hybrid DFT (HSE06) predicts that monoclinic Ca1 O8 Ti2 W1 (space group C2/m, No. 12) has a calculated band gap of 3.54 eV.
DFT (r2SCAN) predicts that substitutional chromium on the vanadium site in cubic V2 W1 (space group Fd-3m, No. 227) (on 1 of 16 sublattice sites) has a near-Fermi-level density of states (DOS, window half-width ≈ 0.4 eV) of 0.688 states/eV per atom.
TASK predicts that a sheet of PbMn2Br6 (space group C2/m) (1 layer) has a net magnetic moment μ of 1.11 Bohr magnetons per atom.
r2SCAN+rVV10 gives a neutral molybdenum vacancy defect (next to 3 Se and 3 Te) in hexagonal ordered MoS0.5SeTe0.5 (space group P-6m2, No. 187) (simulation box of 36 atoms) an average outward displacement of the defect's nearest neighbors of -0.039 Å and a maximum change in position of a host atom of 0.167 Å.
DFT (r2SCAN) gives substitutional platinum on the nickel site in wolframite NiWO4 (on 1 of 4 sublattice sites) (remark: doubtful: the moment doesn't fit the electron count, so bands are partly filled on this k-mesh) a calculated largest gap near EF of 0.702 eV and a calculated E_LUMO − E_HOMO of 0.000 eV. In the lab, undoped NiWO4 (monoclinic wolframite, P2/c) shows a band gap of 3.0 eV (powder, 300 K, optical absorption).
HSE03 gives monoclinic Ag3 Au10 Ga9 In2 La6 (space group C2, No. 5) (pair in the middle configuration) (remark: doubtful: it includes the strain energy of another functional's geometry) a pairwise interaction energy ΔE_int (positive = repulsive) of 0.170 eV.
DFT (r2SCAN) gives tetragonal Fe4 Hf3 Ta1 (space group P4/mmm, No. 123) a net magnetic moment μ of 0.15 Bohr magnetons per atom.
hybrid DFT (HSE06) predicts that the neutral nitrogen self-interstitial in triclinic Hf2 N6 Y1 Zr3 (space group P-1, No. 2) (36-atom supercell, referenced to the pure elements) (remark: doubtful: it includes the strain energy of another functional's geometry) has a defect formation enthalpy ΔHf of 2.54 eV.